Crystal  Space group  Case  Theory  Remark  Bulk resistivity at room temperature [micro-ohm cm]  lab value
Sr2PtZn  No. 38  -  DFT-r2SCAN  -  20.9  -
TaAg2In  P4mm  on the lattice of ZrAg2In  DFT-r2SCAN  -  33.4  -
NbPdGa  No. 107  -  DFT-PBEsol  -  14.5  -
TiTa2Nb5  I4/mmm  on the lattice of TiTa2W5  DFT-PBEsol  -  19.2  -
MoRhCu4  No. 216  -  DFT-PBEsol  -  76.9  -
HfAlB4  P6/mmm  2 + 2 superlattice  DFT-PBEsol  -  11.1  -
Zr2Nb2VN5  P3m1  on the lattice of Ta2Nb2VN5  DFT-PBEsol  -  26.3  -
rocksalt NbC  -  -  DFT-r2SCAN  doubtful  24.3  resistivity 19 μΩ cm
WRhPtNi  No. 119  -  DFT-PBEsol  -  12.4  -
Sc4Ga2CN  No. 164  -  DFT-PBEsol  -  92.6  -
CaAuAl  P-62m  -  DFT-r2SCAN  -  21.1  -
BaIrRhB2  No. 119  -  DFT-PBEsol  -  28.3  -
Lu3NbN4  No. 65  lattice fixed to that of Sc3NbN4  DFT-PBEsol  -  15.2  -
SrYAu2Ga2  P-3m1  -  DFT-PBEsol  -  26.8  -
Ba3CaAu  No. 221  -  DFT-PBEsol  -  41.0  -
Sr2Ag3  No. 71  -  DFT-PBEsol  -  17.1  -
cubic ReO3  -  pressure: 3 GPa  DFT-PBEsol  -  5.0  ReO3 (Pm-3m) at ambient pressure: resistivity 10 μΩ cm (300 K)
Ti3AuN  No. 194  -  DFT-r2SCAN  -  64.8  -
tetragonal Pt2Si  -  uniaxial strain ∥ [001]: +1%  DFT-PBEsol  -  4.2  Pt2Si (I4/mmm): resistivity 35.2 μΩ cm (film, 295 K, four-point probe)
CaCuGeSi2  No. 107  -  DFT-r2SCAN  -  20.3  -
ScPd2Au  No. 123  -  DFT-r2SCAN  -  14.5  -
Sc2TiB6  No. 191  -  DFT-r2SCAN  -  11.1  -
L10 VPt  -  -  DFT-r2SCAN  -  13.2  -
Zr2Au  No. 140  -  DFT-PBEsol  -  74.6  -
HfZr2  No. 191  -  DFT-r2SCAN  -  33.3  -
Y2Pt3Si  No. 166  -  DFT-r2SCAN  -  17.9  -
Li2IrGa  F-43m  -  DFT-PBEsol  -  6.7  -
ZrMoIr6  No. 123  -  DFT-r2SCAN  -  9.7  -
MgScZr2  Pmm2  -  DFT-r2SCAN  -  63.5  -
BaAg2Al  R-3m  -  DFT-r2SCAN  -  19.5  -
HfNbCN  P-6m2  -  DFT-r2SCAN  -  35.5  -
Ta5Mo2  No. 166  -  DFT-r2SCAN  -  16.3  -